PBEsol run on IrCo2 (P-3m1), +1.6% biaxial strain parallel to (0001) finished: ε_⊥ (normal to the (0001) plane) = -1.108 %
PBE run on GaSc2AlN4 (P2/m) finished: cell volume per atom = 10 A^3/atom
PBEsol run on FeCoPtNi (Pmm2), +1.6% uniaxial strain along [010], other dimensions held finished: computed E_g = 0.0 eV
PET-MAD-S 1.6 (machine-learned potential) run on ordered Ge0.125Si0.875 (Pm), +2.4% [001] uniaxial strain finished: minimum optical phonon frequency ω_min at the Γ point (imaginary modes negative) = 98.03 cm^-1
PBEsol run on LuGaAl2O6 (Cm) finished: mean distance between the lutetium site and the 4 closest atoms = 2.081 Å
PBEsol run on AgBiO2 (C2/m), +1.2% uniaxial strain along [001] finished: a = 12.37 Å, b = 3.527 Å, c-axis length = 6.693 Å, theoretical density = 8.023 g/cm³, mean nearest-neighbor separation = 2.065 Å, min. Ag–1NN distance = 2.019 Å
PBEsol run on MnCo6 (Cmcm) (remark: doubtful) finished: enthalpy of formation = 0.2 eV atom⁻¹
PBEsol run on LiZn2Al2 (P4/nmm) finished: a = 3.786 Å, c-axis length = 12.09 Å, theoretical density = 3.672 g/cm³, mean nearest-neighbor separation = 2.590 Å
RPBE run on B2 TaRu (Pm-3m) finished: enthalpy of formation = -0.3 eV atom⁻¹
LDA run on ordered Ta0.5Nb0.5Ru (P4/mmm), +3% biaxial strain parallel to (100) (remark: doubtful) finished: mean carrier speed at the Fermi energy = 3.668 10⁵ m/s
PBEsol0 run on WMoSe4 (P-6m2), +0.8% biaxial strain in the (0001) plane finished: computed E_g = 2.0 eV; vs experiment: Mo0.5W0.5Se2 (monolayer, P63/mmc): optical gap 1.57 eV (monolayer, 300 K, photoluminescence)
PET-MAD-S 1.6 (machine-learned potential) run on trigonal Se (remark: without LO-TO splitting) finished: highest Γ-point phonon frequency = 235 cm^-1; vs experiment: highest zone-centre phonon 236 cm⁻¹ (chain-structured selenium, powder, Raman spectroscopy)
PBEsol run on Au2CuSn3 (P63/mmc), -1.5% biaxial strain in the (0001) plane finished: density of states within about 0.4 eV of the Fermi energy = 0.336 states/eV per atom, elastic strain energy = 5.325 meV atom⁻¹, mean in-plane normal stress in the tension-positive convention = -2.547 GPa
PBEsol run on CrNbO4 (I-4m2), -0.5% biaxial strain parallel to (110) finished: density of states within about 0.2 eV of the Fermi energy = 0.141 states/eV per atom, spin polarization ratio near the Fermi energy = 69.42 %, elastic strain energy = 0.425 meV atom⁻¹, mean in-plane normal stress in the tension-positive convention = -1.004 GPa
PBEsol run on NbMoTiVSi4 (Pmm2), -2.4% biaxial strain in the (010) plane finished: a = 3.011 Å, b = 8.016 Å, c-axis length = 4.640 Å, theoretical density = 5.930 g/cm³, mean nearest-neighbor separation = 2.560 Å, min. Si–1NN distance = 2.515 Å
LDA run on MoSSe (P-6m2), 1 GPa finished: computed E_g = 0.6 eV; vs experiment: MoSSe (Janus 1H monolayer, P3m1): optical gap 1.75 eV (monolayer, 77 K, photoluminescence)